{"compound": "GaPO₄", "space_group": "C222₁", "method": "PET-OMAD-S+D3(BJ) (machine-learned potential)", "V/N [Å³/atom]": 13.3, "observed": "volume 13.89 Å³/atom (diffraction)"}
{"compound": "rutile TaO₂", "space_group": "P4₂/mnm", "system": "under 6 GPa pressure", "method": "HSE06", "calculated E_g [eV]": 0.00, "observed": "TaO2 (P42/mnm): band gap 0.3 eV (film, spectroscopic ellipsometry)"}
{"compound": "Cr₅P₄I₄", "space_group": "P3m1", "method": "revPBE", "magnetization M [μ_B/atom]": 0.97}
{"compound": "YSbO₄", "space_group": "Cmmm", "system": "under 7.5 GPa pressure", "method": "PBE", "unit-cell edge length a [angstrom]": 6.798, "b lattice parameter [angstrom]": 7.084, "c [angstrom]": 3.234, "ρ [g/cc]": 5.856, "nearest-neighbor distance averaged over all atoms [angstrom]": 2.017, "average nearest-neighbor distance at the 6-coordinate Sb site [angstrom]": 2.019}
{"compound": "Sr₂RuNbO₆", "space_group": "C2/m", "system": "uniaxial [010] strain of -2%", "method": "PBE", "magnetization M [μ_B/atom]": 0.10}
{"compound": "Ni₂GeSi", "space_group": "P2₁", "method": "r2SCAN", "electronic density of states near the Fermi level (within about 0.2 eV) [states/eV per atom]": 0.320}
{"compound": "SnGeS₂", "space_group": "Pmc2₁", "method": "rVV10", "lowest zone-center optical phonon frequency (negative if imaginary) [1/cm]": 38.79}
{"compound": "HfZrSi₂Se₈", "space_group": "Pmm2", "system": "under 7.5 GPa pressure", "method": "PBEsol", "V/N [Å³/atom]": 20.1}
{"compound": "Zn₂SSe", "space_group": "P3m1", "system": "uniaxial [0001] strain of -0.75%", "method": "PBEsol", "unit-cell edge length a [angstrom]": 3.888, "c [angstrom]": 6.332, "ρ [g/cc]": 4.843, "nearest-neighbor distance averaged over all atoms [angstrom]": 2.348, "smallest first-neighbour distance of selenium [angstrom]": 2.410, "largest Se–ligand distance in the first coordination shell [angstrom]": 2.439}
{"compound": "Fe₂Ru₃Ni₃", "space_group": "Pmmm", "system": "uniaxial [010] strain of +2.4%", "method": "PET-OMat-S (machine-learned potential)", "V/N [Å³/atom]": 12.3}
{"compound": "Ca₂SnGeF₈", "space_group": "P4mm", "system": "under 1 GPa pressure", "method": "r²SCAN+rVV10", "V/N [Å³/atom]": 13.4}
{"compound": "GeSi2C2Sn", "space_group": "Imm2", "system": "-0.5% uniaxial strain along [010]", "method": "PBEsol", "unit-cell edge length a [angstrom]": 3.112, "b lattice parameter [angstrom]": 11.35, "c [angstrom]": 4.987, "ρ [g/cc]": 5.121, "nearest-neighbor distance averaged over all atoms [angstrom]": 2.040, "smallest first-neighbour distance of germanium [angstrom]": 2.442}